{"compound": "SnGeS2", "space_group": "P21", "method": "DFT (r2SCAN)", "atomic volume [Å³/atom]": 25.5}
{"compound": "SrCoO2F", "space_group": "Imma", "method": "r2SCAN+U", "atomic volume [Å³/atom]": 11.9}
{"compound": "orthorhombic GaTi2SbO8", "space_group": "Immm", "method": "r2SCANh", "atomic volume [Å³/atom]": 10.5}
{"compound": "orthorhombic ZrCoNi2P", "space_group": "Pmmn", "method": "r2SCAN+rVV10", "atomic volume [Å³/atom]": 13.0}
{"compound": "GaTi8N4", "space_group": "I4/m", "method": "DFT (r2SCAN)", "atomic volume [Å³/atom]": 12.5}
{"compound": "triclinic Ge3WN4", "space_group": "P1", "method": "DFT (r2SCAN)", "atomic volume [Å³/atom]": 13.4}
{"compound": "hexagonal MgPd3", "space_group": "P63/mmc", "method": "DFT (r2SCAN)", "atomic volume [Å³/atom]": 15.3}
{"compound": "hexagonal DyFe2Co3", "space_group": "P63mc", "method": "DFT (r2SCAN)", "atomic volume [Å³/atom]": 13.8}
{"compound": "monoclinic AsTeO4Br", "space_group": "P21/m", "method": "r2SCAN+rVV10", "atomic volume [Å³/atom]": 17.5}
{"compound": "cubic Hf3FeCo2N", "space_group": "F-43m", "method": "DFT (r2SCAN)", "atomic volume [Å³/atom]": 14.1}
{"compound": "monoclinic HfV2O5", "space_group": "P21/c", "method": "r2SCAN+U", "atomic volume [Å³/atom]": 10.7}
{"compound": "orthorhombic FeNiB", "space_group": "Pnma", "method": "DFT (r2SCAN)", "atomic volume [Å³/atom]": 9.0}
{"compound": "monoclinic Na(H2S)(SeH)", "space_group": "C2/m", "method": "r2SCAN+rVV10", "atomic volume [Å³/atom]": 22.9}
{"compound": "FeNi9Al2", "space_group": "P-3m1", "method": "DFT (r2SCAN)", "atomic volume [Å³/atom]": 10.9}
{"compound": "triclinic YReNSeF2", "space_group": "P-1", "method": "r2SCAN+rVV10", "atomic volume [Å³/atom]": 16.4}
{"compound": "triclinic BaCa2O3", "space_group": "P1", "method": "DFT (r2SCAN)", "atomic volume [Å³/atom]": 16.7}
{"compound": "orthorhombic Rh2SbTe6", "space_group": "Pnnm", "method": "r2SCAN+rVV10", "atomic volume [Å³/atom]": 26.1}
{"compound": "monoclinic Ag2TeO2", "space_group": "Pc", "method": "r2SCAN+rVV10", "atomic volume [Å³/atom]": 16.3}
{"compound": "Fe2Pt", "space_group": "I4/mmm", "method": "DFT (r2SCAN)", "atomic volume [Å³/atom]": 13.2}
{"compound": "monoclinic Mg9V16O25", "space_group": "C2/m", "method": "r2SCAN+U", "atomic volume [Å³/atom]": 9.8}
{"compound": "orthorhombic W2Ge", "space_group": "Cmcm", "method": "DFT (r2SCAN)", "atomic volume [Å³/atom]": 16.8}
{"compound": "CuGa3O5", "space_group": "P21/m", "method": "DFT (r2SCAN)", "atomic volume [Å³/atom]": 10.8}
{"compound": "BiCuNi2O6", "space_group": "P1", "method": "r2SCAN+U+rVV10", "atomic volume [Å³/atom]": 10.5}
{"compound": "orthorhombic GeV2S5", "space_group": "C222", "method": "r2SCAN+rVV10", "atomic volume [Å³/atom]": 18.5}
{"compound": "Zr3Mn3GaSn4", "space_group": "P63/mmc", "method": "DFT (r2SCAN)", "atomic volume [Å³/atom]": 19.5}
{"compound": "hexagonal CuSc3O5", "space_group": "P-6m2", "method": "DFT (r2SCAN)", "atomic volume [Å³/atom]": 12.6}
{"compound": "monoclinic Ni2InGaO5", "space_group": "C2/m", "method": "r2SCAN+U", "atomic volume [Å³/atom]": 11.0}
{"compound": "tetragonal CuRh2O4", "space_group": "I41/amd", "lab value": "volume 10.76 Å³/atom (295 K, diffraction)", "method": "hybrid DFT (HSE06)", "atomic volume [Å³/atom]": 10.7}
{"compound": "orthorhombic Ba3MgO4", "space_group": "Cmcm", "method": "DFT (r2SCAN)", "atomic volume [Å³/atom]": 18.5}
{"compound": "orthorhombic CuSbTeS", "space_group": "Pnma", "method": "vdW-DF3-opt2", "atomic volume [Å³/atom]": 24.9}
{"compound": "monoclinic PbSn6GeS8", "space_group": "Cm", "method": "r2SCAN+rVV10", "atomic volume [Å³/atom]": 24.3}
{"compound": "orthorhombic ReFeNi2", "space_group": "Pmma", "method": "DFT (r2SCAN)", "atomic volume [Å³/atom]": 11.8}